Computed values

With HSEsol, we obtain for SnPb$_4$Se$_3$Te$_2$ in R3m a computed energy band gap of 0.78 eV.
Measurements on bulk YNbO4 (C2/c) find a band gap of 4.1 eV. Calculations on yttrium niobate(100) surface in P2$_1$ (10.2 Å film) with rSCAN yield a computed energy band gap of 3.06 eV.
Measurements on InSe (gamma, layered, R3m) find an optical gap of 1.9 eV (few layers, 2 layers, photoluminescence). Calculations on a 2D form of indium monoselenide in R3m (3 layers) with HSE06@PBE yield a computed energy band gap of 1.37 eV.
Calculations on the (010) surface of NbWMo2 in Cmmm (4.5 Å film) with DFT-PBE yield a computed energy band gap of 0.00 eV.
Calculations on ZnMgSSe(11$\bar{2}$0) surface in P3m1 (7.9 Å film) with PBE0@PBE yield a computed energy band gap of 4.42 eV.
With PBE0@PBE, we obtain for BAlN$_2$(100) surface in Pmn2$_1$ (12.7 Å film) a computed energy band gap of 4.67 eV.
Experiment gives bulk SiC (cubic, F-43m) a band gap of 2.39 eV (300 K). With HSE06+D3(BJ), we obtain for beta-silicon carbide(110) surface (15.4 Å film, hydrogen-capped) a computed energy band gap of 2.60 eV.
Calculations on Hg$_2$Y$_2$Cs$_2$Se$_3$S$_3$ in Cm with PBE0@PBE yield a computed energy band gap of 3.21 eV.
In experiments on bulk TlSe (I4/mcm), the band gap is 0.74 eV (298 K). Calculations on tetragonal thallium monoselenide(101) surface (10.8 Å film) with PBE0@PBE yield a computed energy band gap of 1.95 eV.
As measured, bulk Cu2GeSe3 (Imm2) has a band gap of 0.8 eV (thermal gap). With DFT (LDA), we obtain for the (010) surface of orthorhombic Cu2GeSe3 in Imm2 (11.9 Å film) a computed energy band gap of 0.00 eV.
With DFT (r2SCAN), we obtain for AlIn$_3$Sc$_2$N$_6$ in P2/m a computed energy band gap of 1.35 eV.
Calculations on NbV5Sn2 in P-4m2 with DFT (LDA) yield a computed energy band gap of 0.00 eV.